Calculations on the (110) surface of TaCu2Zn3 (space group P4/mmm) (6.0 Å film) with HSEsol+SOC (remark: doubtful: it includes the strain energy of another functional's geometry) yield a surface energy of 1.93 J/m².

With r2SCAN+D3(BJ)+SOC, we obtain for a neutral Au vacancy (site 2 of 2) in Zr3Ti3Au2 (space group Pmm2) (32-atom cell) a density of states within about 0.4 eV of the Fermi level of 1.055 states/eV per atom.

With r²SCAN, we obtain for MgBe₂P₂ (magnesium beryllium phosphide) (space group P3̄m1, trigonal) a lattice constant a of 3.644 Å and a lattice constant c of 6.203 Å. In the lab, it shows a = 3.65, c = 6.222 Å (Guinier X-ray powder diffraction).

Calculations on intermetallic ScHfAu₄ (space group P4/mmm, tetragonal) with r2SCAN+D3(BJ) yield a density of states within about 0.2 eV of the Fermi level of 0.236 states/eV per atom.

Calculations on the (112̄0) intermetallic La₂Zr₃Zn₂ surface (space group R3m, rhombohedral) (10.2 Å thick layer) with r²SCAN yield a work function of 3.17 eV.

Calculations on the (112̄0) Hf₄C₂AsS surface (space group P6̄m2, hexagonal) (5.0 Å thick layer) with HSE06 (remark: doubtful: it includes the strain energy of another functional's geometry) yield a surface energy of 2.41 J/m².

With HSE06, we obtain for the (010) intermetallic ScZnSn surface (space group Pnma, orthorhombic) (8.6 Å thick layer) (remark: doubtful: it includes the strain energy of another functional's geometry) a surface energy of 1.01 J/m².

Calculations on Ba₂AgO₄ (barium silver oxide) (space group I4/mmm, tetragonal) with PBEsol yield an elastic constant C33 of 199.7 GPa, an elastic constant C44 of 38.73 GPa, a Poisson's ratio (Hill average) of 0.292, a longitudinal speed of sound in a polycrystal of 5.021 km/s, a transverse speed of sound in a polycrystal of 2.721 km/s and an elastic Debye temperature of 360.7 K.

Calculations on the (001) intermetallic Pd₂Al surface (space group Pnma, orthorhombic) (3.9 Å thick layer) with r2SCAN+rVV10 yield a surface energy of 2.06 J/m².

Calculations on tin at the germanium position in Ba₂GeSe₄ (space group P2₁/m, monoclinic) (1 in every 4 substituted) with PET-OMat-S (machine-learned potential) yield a substitution energy of 0.03 eV.

With optB86b-vdW, we obtain for the neutral antimony vacancy (site 1 of 7) in In₂Ga₆AsSb₇ (space group Cm, monoclinic) (48-atom supercell, elemental reference states) (remark: doubtful: it includes the strain energy of another functional's geometry) a formation energy of 2.38 eV.

Calculations on the (010) face of BaSr₅O₆ (barium strontium oxide) (space group C2/m, monoclinic) (5.5 Å thick layer) with r²SCAN yield an ionization energy of 2.84 eV.

With r²SCAN, we obtain for MoVTe4 (space group Cm) (remark: doubtful: it includes the strain energy of another functional's geometry) a formation energy of -0.31 eV per atom.

Calculations on a (110) slab of intermetallic Sr₂Cu (thickness of about 8 Å, with substitution of the outermost Cu by Au) with HSE06 yield a density of states within about 0.2 eV of the Fermi level of 0.847 states/eV per atom.

With HSE06, we obtain for the neutral fluorine vacancy (3-fold site) in Cs₂SbOF₅ (space group I4mm, tetragonal) (36-atom supercell, elemental reference states) (remark: doubtful: it includes the strain energy of another functional's geometry) a formation energy of 4.34 eV.

Calculations on the neutral tantalum vacancy (site 1 of 2) in Ta₂W₂SSe₇ (space group P3m1, trigonal) (48-atom simulation cell) with rVV10 yield a density of states within about 0.4 eV of the Fermi level of 0.345 states/eV per atom.

With HSEsol+SOC, we obtain for the (110) intermetallic IrRh₂Pt surface (space group P4/mmm, tetragonal) (7.6 Å thick layer) (remark: doubtful: it includes the strain energy of another functional's geometry) a surface energy of 3.01 J/m².

With SevenNet-0 (machine-learned potential), we obtain for Mn5CuGe2 (space group Amm2) (remark: doubtful: it relaxed to a cell whose proportions differ from the given one's by over 8%) a formation energy of 0.02 eV per atom.

With r²SCAN, we obtain for mercury at the gallium position in Sr₃Ga₂P₄ (strontium gallium phosphide) (space group C2/c, monoclinic) (1 in every 8 substituted) a substitution energy of 1.85 eV.

With r2SCAN+rVV10, we obtain for intermetallic Sr₂Ni₃ (space group Cmce, orthorhombic) a formation energy of 0.05 eV per atom.

With r²SCAN, we obtain for Ba4Sr3MgSi4 (space group Pm) a hole mass (harmonic mean over directions) of 1.153 m_e, a shear modulus (Hill average) of 16.36 GPa, a Young's modulus (Hill average) of 41.53 GPa, an energy of mixing from BaSrSi and BaMgSi in the Pnma structure of 19.45 meV/atom, a Poisson's ratio (Hill average) of 0.269 and a longitudinal speed of sound in a polycrystal of 3.670 km/s.

Calculations on the (101) intermetallic Mg₅Pt₃ surface (space group I4/mcm, tetragonal) (7.0 Å thick layer) with LDA (remark: doubtful) yield a density of states within about 0.2 eV of the Fermi level of 0.356 states/eV per atom.

Calculations on Tl2Cu2HfSe4 (space group C2/m) with r²SCAN (remark: doubtful) yield a hole mass (harmonic mean over directions) of 0.738 m_e.

Calculations on a neutral copper interstitial defect in InGa₄AsSb₄ (space group Cm, monoclinic) (30-atom simulation cell) with HSE06 (remark: doubtful) yield a computed widest gap near the Fermi level of 0.332 eV.